First-principles data

- InGa4AsP4 in R3m: PBEsol calculated Eg^dir 0.821 eV
- rhombohedral MoS2, ε_[1-100] = -1%, uniaxial: PBE0 calculated Eg^dir 3.078 eV
- InS in R3m, -1.2% biaxial strain in the (0001) plane: BEEF-vdW calculated Eg^dir 1.104 eV; vs measured: unstrained InS (orthorhombic, Pnnm): smallest direct gap 2.58 eV (single crystal, 10 K, optical absorption)
- BaAsPN4 in Cc: r2SCAN calculated Eg^dir 3.021 eV